Simulation summary

orthorhombic yttrium gallium oxide Y3GaO6 [Cmc21, no. 36] was studied in G0W0 with spin-orbit coupling, where its calculated band gap equals 6.03 eV. In the lab, it shows a band gap of 5.49 eV (powder, UV-visible absorption).
Zn2SnS4 [I-42m] was studied in evGW0, where its calculated band gap equals 3.38 eV.
tetragonal copper mercury gallium sulfide CuHg2GaS4 [I-4, no. 82] was studied in HSE06, where its calculated band gap equals 1.02 eV.
alpha-GaGeTe was studied in DD-RSH-CAM with spin-orbit coupling, where its calculated band gap equals 0.91 eV.